Simulation summary

compound	space group	system	functional	remark	result	expt.
Ba4Zn2As3P	Cm	-	PBEsol	-	CBM effective mass 0.41 m_0	-
BaCu2GeS4	P3121	under biaxial strain of +0.8% in the (0001) plane	GLLB-SC	-	computed direct gap Eg,dir 2.338 eV	unstrained BaCu2GeS4 (P3121): band gap 2.47 eV (powder)
LaPdSb	F-43m	with the lattice vectors of ErPdSb	PET-OMat-S (machine-learned potential)	without LO-TO splitting	highest Γ-point phonon frequency 176 cm-1	-
LaPd4In2	I4/mmm	-	PET-MAD-S 1.6 (machine-learned potential)	-	elastic stiffness coefficient c44 28.52 GPa; isotropic Poisson ratio (VRH) 0.361; longitudinal wave velocity of the polycrystalline aggregate 3.918 km/s; isotropic aggregate VS 1.828 km/s; Debye temperature ΘD from the average sound velocity 228.8 K	-
TiSnPtS6	P3m1	-	r2SCAN	doubtful: it includes the strain energy of another functional's geometry	heat of formation -0.82 eV per atom	-
Sr2Li2HfSe5	C2/m	-	r2SCAN	-	CBM effective mass 0.45 m_0	-
Ga3AlP2As2	Fmm2	+1.8% shear strain between [010] and [001]	LDA	-	ΔE vs. the undeformed cell 1.289 meV/atom; shear stress τ 1.083 GPa	-
Ca2CdSeO6	R3	with the lattice vectors of Ca2CdTeO6	r2SCAN	-	lowest zone-center optical phonon frequency (negative if imaginary) 103.3 cm-1; mean electronic dielectric constant ε∞ 4.219; orientationally averaged refractive index in the long-wavelength limit 2.054	-
MnPtO3	R-3	-	vdW-DF2	doubtful: it includes the strain energy of another functional's geometry	heat of formation -1.25 eV per atom	-
PdTeSe	Pmn21	-	PBEsol	-	volume per atom 22.5 Å^3/atom	-
CaCdH2O2F2	Pm	-	r2SCAN	-	CBM effective mass 0.49 m_0	-
TiPdCu2	Pmmn	-	PBEsol	-	compression modulus 173 GPa	-
SrPbHf2O6	Imm2	+2% strain applied along the [001] axis	r2SCAN	-	computed band gap 3.95 eV	-
SrPt2GaAl	I-4m2	-	r2SCAN	-	length of lattice vector a 4.230 Å; length of lattice vector c 11.14 Å; density ρ 9.572 g cm⁻³; average distance from each atom to its closest neighbor 2.686 Å	-
TlIn3F4	I4mm	-	r²SCAN+rVV10	-	hole conductivity effective mass (directional harmonic mean) 0.811 m_0; frequency of the highest optical mode at Γ in the computed cell 286.0 cm-1	-
Hf2Ge	I4/mcm	-	r2SCAN	-	room-temperature resistivity 22.9 micro-ohm cm	resistivity 40 μΩ cm (polycrystal, 293 K, four-probe)